VGe2 (space group P6_222)
functional: BLYP
calculated band gap: 0.00 eV

Au3Ni4(100) slab (space group I4/mmm), 6.9 Å slab
functional: DFT-HSE06
calculated band gap: 0.00 eV

Sc4Y4As4BiSb3 (space group R3m)
functional: DFT-HSE06
calculated band gap: 0.00 eV

SnPb3SSe3(010) slab (space group Cm), 10.6 Å slab
functional: DFT-HSE06
calculated band gap: 1.12 eV

HgCu2GeS2Te2(110) slab (space group Fmm2), 5.8 Å slab
functional: DFT-HSE06
calculated band gap: 1.22 eV

V2Ca2O7(110) slab (space group C2/m), 11.2 Å slab
functional: HISS
calculated band gap: 5.76 eV
experiment: bulk V2Ca2O7 (P-1): band gap 2.67 eV (powder, UV-visible absorption edge)

Zn5AgSc4(110) slab (space group P4/mmm), 4.6 Å slab
functional: DFT-HSE06
calculated band gap: 0.00 eV

AlPtMnTi (space group F-43m)
functional: DFT-HSE06
calculated band gap: 1.11 eV

Pb2AuI7 (space group P-1), (100) surface, 8.6 Å film
functional: DFT-HSE06
calculated band gap: 1.75 eV

Zr2Co2Au (space group P4/mbm)
functional: HSE03
calculated band gap: 0.00 eV

ordered W0.5Mo0.5S0.5Se1.5 (space group Pm), isolated sheet, layer number N = 1
functional: DFT (LDA)
calculated band gap: 1.49 eV

ZrBrCl (space group R3m), isolated sheet, layer number N = 1
functional: HSE06+D3(BJ)
calculated band gap: 1.46 eV

BaCrP2O7 (space group P-1)
functional: DFT-HSE06
calculated band gap: 4.34 eV

RuPd3Ni2 (space group P2/m)
functional: DFT-r2SCAN
calculated band gap: 0.00 eV

Y3ScRh4Te4 (space group P-43m)
functional: GW (G0W0 from HSE06)
calculated band gap: 0.84 eV

Ti3Cr5 (space group Im-3m)
functional: PBEsol+SOC
calculated band gap: 0.00 eV

CuGeSiP3 (space group Cm)
functional: DFT-HSE06
remark: doubtful
calculated band gap: 0.41 eV

Pd8BaP2(001) slab (space group C2/m), 22.5 Å slab
functional: HISS
calculated band gap: 0.00 eV

SnIn4(100) slab (space group P4/nbm), 12.9 Å slab
functional: DFT-HSE06
calculated band gap: 0.00 eV

ilmenite-type MgGeO3
functional: evGW0@r2SCAN
calculated band gap: 7.14 eV
experiment: MgGeO3 (Pbca): optical gap 5.68 eV (polycrystal, 295 K, diffuse reflectance)

Na2Li2PbSb2 (space group R-3m), (0001) surface, 8.4 Å film
functional: DFT-HSE06
calculated band gap: 1.09 eV

hexagonal Gd2O2S (space group P-3m1), (10-11) surface, 8.9 Å film
functional: HISS
calculated band gap: 1.17 eV
experiment: bulk Gd2O2S (P-3m1): optical gap 4.6 eV (roughly, at an unstated temperature)

Bi4Rh2Mg(10-11) slab (space group R-3m), 11.6 Å slab
functional: DFT-HSE06
calculated band gap: 0.00 eV

ordered IrIn0.5Ga0.5(110) slab (space group P4/mmm), 12.6 Å slab
functional: DFT (LDA)
calculated band gap: 0.00 eV

MnCr2, (0001)-cut slab, approximately 12 Å thick, {111} in cubic notation
functional: HISS
calculated band gap: 0.00 eV

NiCoW2 (space group C2/m)
functional: DFT-HSE06
calculated band gap: 0.00 eV

Zr2BiO2 (space group I4/mmm), (101) surface, 7.1 Å film
functional: DFT-r2SCAN
calculated band gap: 0.18 eV

Ta4In (space group I4/m)
functional: DFT-HSE06
calculated band gap: 0.00 eV

Ca6Si2SO (space group C2/m)
functional: HSEsol
calculated band gap: 1.12 eV

NiCo2Ta, (100)-cut slab, about 9 Å thick, with iridium in place of the outermost cobalt
functional: HISS
calculated band gap: 0.00 eV

MoWRh4 (space group P-1)
functional: DFT-HSE06
calculated band gap: 0.00 eV

NbTaSr3O8 (space group R3m)
functional: GW (G0W0 from HSE06)
calculated band gap: 6.38 eV